Simulation summary

Task: estimate the r2SCAN meta-GGA result for WO2Cl in P4/mmm (+0.8% equibiaxial strain in (001)) (remark: doubtful).
Answer: average DOS within approximately ±0.2 eV of the Fermi level 0.317 states/eV per atom

Task: estimate the r2SCAN meta-GGA result for Fe6CoPt intermetallic in P4/mmm.
Answer: magnetic moment per atom 2.45 μB per atom

When unstrained KNbO3 (P4mm) is measured, the volume is 12.98 Å³/atom (diffraction).
Task: estimate the CHGNet 0.3.0+D3(BJ) (machine-learned potential) result for tetragonal KNbO3 (uniaxial [100] strain of +0.8%).
Answer: V/N 13.4 Å³/atom

Q: What does DFT (PBE) give for ScHfCr4 intermetallic in P-3m1?
A: The unit-cell parameter a is 5.031 angstrom and the lattice parameter c is 8.135 angstrom.

When Cs3As (P63cm) at ambient pressure is measured, the volume is 46.77 Å³/atom (293 K, diffraction).
Q: What does PBE+D3(BJ) give for the cesium arsenide Cs3As in Fm-3m (under 2 GPa pressure)?
A: The V/N is 37.6 Å³/atom.

Task: estimate the revPBE result for cubic elpasolite Rb2KCrF6.
Answer: maximum atom-resolved spin moment 2.727 μ_B

Task: estimate the HSE06 hybrid DFT result for the lead titanium vanadium sulfide Pb2TiVS6 in Pmm2 ((001) biaxial strain, ε_∥ = +1.6%, ε_⊥ = 0).
Answer: maximum atom-resolved spin moment 0.999 μ_B

Measurements on Ge0.3Si0.7 (alloy, amorphous) find an optical gap of 1.5 eV (film, hydrogenated amorphous alloy).
Task: estimate the HSE06@PBE result for ordered Ge0.3Si0.7 in Imm2.
Answer: calculated electronic band gap 0.99 eV

Task: estimate the DFT (PBE) result for the magnesium iron oxide MgFeO2 in R-3m (uniaxial [1-100] strain of +3%).
Answer: magnetic moment per atom 1.00 μB per atom

Task: estimate the DFT (PBEsol) result for the yttrium bismuth indium oxide YBiIn2O6 in P-3m1 (+1.5% equibiaxial strain in (0001)).
Answer: electron effective mass m* 0.50 mₑ

Q: What does r2SCAN meta-GGA give for the titanium vanadium nitride Ti3V2N5 in R-3m (under 5 GPa pressure)?
A: The volumetric strain is -1.547 %.

Q: What does DFT (PBE) give for monoclinic LaTaO4 (uniaxial [010] strain of +0.5%)?
A: The calculated direct gap E_g,dir is 3.521 eV.